Calculated properties

Q: What does r²SCAN-L give for CsKCuBrCl6 in No. 129 (remark: doubtful: it includes the strain energy of another functional's geometry)?
A: The energy of formation is -1.15 eV/atom.

Q: What does rSCAN give for Ba2SOCl2 in C2 (remark: doubtful)?
A: The hole mass (harmonic mean over directions) is 2.863 m_e.

Task: estimate the PET-OMat-S (machine-learned potential) result for BaCdAu2As2 in P-3m1.
Answer: volume 24.1 Å³/atom

Q: What does PET-MAD-S 1.6+D3(BJ) (machine-learned potential) give for CsK2I3 in No. 164?
A: The elastic constant C44 is 11.36 GPa, the Poisson's ratio (Hill average) is 0.275, the longitudinal speed of sound in a polycrystal is 2.425 km/s, the transverse speed of sound in a polycrystal is 1.351 km/s and the elastic Debye temperature is 124.2 K.

Task: estimate the HSE06 hybrid DFT result for W3Si2 in No. 127 (+2% biaxial strain in the (001) plane).
Answer: volume 14.4 Å³/atom

Task: estimate the rVV10 result for 1T-platinum disulfide (+1% biaxial strain in the (10-10) plane).
Answer: volume 19.2 Å³/atom
Measurements on unstrained PtS2 (P-3m1) find a volume of 18.26 Å³/atom (diffraction).

Task: estimate the r2SCAN meta-GGA result for HfIrSb in P4/nmm.
Answer: energy relative to the F-43m order 358.4 meV/atom

Q: What does DFT-LDA give for Li3AgLu4Se8 in P-3m1?
A: The energy of formation is -1.53 eV/atom.

Q: What does mBJ give for PbVO3 in No. 11 (no spin)?
A: The calculated band gap is 0.00 eV.

Q: What does PBEsol+DMFT give for LuVF6 in No. 225?
A: The largest lasting moment of a d shell in the paramagnet is 1.964 μB and the largest instantaneous moment of a d shell is 2.080 μB.

Task: estimate the TM result for TaRu5Al4 in No. 123.
Answer: density of states within about 0.2 eV of the Fermi level 0.596 states/eV per atom

Q: What does MACE-MPA-0 (machine-learned potential) give for WIr2Co in P4/mmm?
A: The shear modulus (Hill average) is 206.3 GPa, the Young's modulus (Hill average) is 513.6 GPa, the energy relative to the Cmcm structure is 82.71 meV/atom, the Poisson's ratio (Hill average) is 0.245, the longitudinal speed of sound in a polycrystal is 5.686 km/s and the transverse speed of sound in a polycrystal is 3.305 km/s.